Calculated properties

Task: estimate the r2SCAN+rVV10 result for LaCuPO in P4/nmm.
Answer: variation of reflectance R with polarisation at 1064 nm 60 points

Q: What does HSE06 hybrid DFT give for ZnSiAs2 in Pmc21?
A: The calculated band gap E_g is 0.89 eV.
As measured, ZnSiAs2 (I-42d) has a band gap of 1.7 eV.

Q: What does r2SCAN meta-GGA give for a (10-14)-oriented Li5Ag4GeSb2 surface in P3m1?
A: The surface formation energy is 0.65 J/m2.

Task: estimate the r2SCAN meta-GGA result for a (100)-oriented TmMgS2 surface in Fd-3m.
Answer: surface formation energy 0.57 J/m2

Task: estimate the r2SCAN meta-GGA result for Pd5Cu2In2 in P4_2/mnm (spin-orbit: if heavy).
Answer: r2SCAN square-wire resistivity ρ (w = 8 nm, T = 300 K, any SOC correction included) 17.4 μΩ cm

Task: estimate the r2SCAN meta-GGA result for ordered Na0.5Li1.5CuSn in P-4m2.
Answer: density 5.14 g/cm3, signed distance to the hull of all other phases (positive above) 58 meV atom⁻¹, atomisation energy per atom 2.75 eV atom⁻¹ and DOS at E_F 0.29 per eV per atom

Q: What does r2SCAN meta-GGA give for Ba2GaNbO6 in Fm-3m?
A: The modulus of rigidity is 92 GPa and the elastic modulus (E) is 234 GPa.

Task: estimate the r2SCAN meta-GGA result for the (11-20) face of cadmium titanate (CdTiO3) in R3c.
Answer: surface formation energy 1.19 J/m2

Q: What does r2SCAN+rVV10 give for Hf7ZrO16 in P1?
A: The volume is 11.1 Å^3/atom.

Task: estimate the r2SCAN meta-GGA result for a (110)-oriented LiCoBeSi surface in F-43m (nonmagnetic calculation).
Answer: surface formation energy 1.39 J/m2

Q: What does r2SCAN meta-GGA give for a (0001)-oriented ordered YInTe1.5Se0.5 surface in R3m?
A: The surface formation energy is 0.14 J/m2.

Task: estimate the r2SCAN meta-GGA result for Be2Si8C9 in P-4m2.
Answer: density 3.14 g/cm3, signed distance to the hull of all other phases (positive above) 15 meV atom⁻¹ and atomisation energy per atom 6.26 eV atom⁻¹

Q: What does r2SCAN+rVV10 give for MoAs2Te2 in P6_3/mmc?
A: The formation enthalpy is -0.17 eV atom⁻¹.

Task: estimate the r2SCAN, from the optical spectrum result for Ca4TlSn3 in P4/mmm.
Answer: Drude plasma frequency 5.82 eV

Q: What does r2SCAN meta-GGA give for Ge2W3O13 in P1?
A: The density is 5.61 g/cm3, the signed distance to the hull of all other phases (positive above) is 76 meV atom⁻¹ and the atomisation energy per atom is 5.88 eV atom⁻¹.

Task: estimate the r2SCAN+U result for TiGeO4 in Cmmm.
Answer: formation enthalpy -2.60 eV atom⁻¹